DFT results

β-Sn, +1% biaxial strain in the (110) plane by vdW-DF-cx → DOS near E_F (about ±0.2 eV) 0.483 states/eV per atom, ⟨v_F⟩ 12.58 10⁵ m/s
Rb₂NiF₅ (Cmcm) by PBE+U → magnetization M 0.12 μ_B/atom
Pt, +1.6% biaxial strain in the (001) plane, other dimensions held by GGA-PBEsol → DOS near E_F (about ±0.2 eV) 1.866 states/eV per atom, ⟨v_F⟩ 4.121 10⁵ m/s, strain energy E_s 13.40 meV atom⁻¹, avg. in-plane stress (+ = tension) 8.767 GPa
Sn₂HfTiO₆ (Amm2) by LAK → m_h* (harmonic average over directions) 0.520 m_e
Cd₄Se₂STe (Pmm2), -3% uniaxial strain along [100] by HSE06@PBE → calculated band-gap energy 0.92 eV
Sr₂HfZrO₆ (I4/m), on the lattice of Sr2HfTiO6 by GGA-PBEsol → calculated E_g (direct) 4.085 eV
Cu by GFN1-xTB (tight binding) → atomic volume 14.0 Å³/atom [experimental value: volume = 11.49 Å³/atom (180 K, diffraction)]
β-quartz SiO₂, +1% uniaxial strain along [0001], other dimensions held by Vashishta (force field) → strain energy E_s 0.335 meV atom⁻¹, applied uniaxial stress (σ > 0 for tension) 0.805 GPa
GaAl₂N₃ (Cm) by r²SCAN → calculated E_g (direct) 3.693 eV [experimental value: GaAl2N3 (alloy, P63mc): band gap = 4.87 eV (film, optical transmittance and reflectance)]
Sn₇C (P3m1) by DFT-LDA → calculated band-gap energy 0.00 eV
BaSrZr₂O₆ (P4/mmm), +3.6% biaxial strain in the (001) plane by r²SCAN (remark: doubtful) → m_h* (harmonic average over directions) 1.355 m_e
chalcopyrite AgAlSe₂, -4.5% biaxial strain in the (100) plane by GGA-PBE (remark: without LO-TO splitting) → highest phonon wavenumber at q = 0 (without LO–TO splitting) 361 cm⁻¹
CrNbTe4, sheet by GGA-PBEsol → DOS near E_F (about ±0.2 eV) 0.462 states/eV per atom, near-E_F spin polarization -15.32 %, maximum site-projected spin moment 2.548 Bohr magnetons
Cs2AgScF6 (Fm-3m), on the lattice of Cs2AgGaF6 by HSE → calculated E_g (direct) 5.992 eV
CoRu₃Ni₂Si₃ (I-4m2) by GGA-PBEsol → magnetization M 0.19 μ_B/atom
anti-Ruddlesden-Popper Ca₄Sb₂O (I4/mmm) by r²SCAN → calculated E_g (direct) 1.540 eV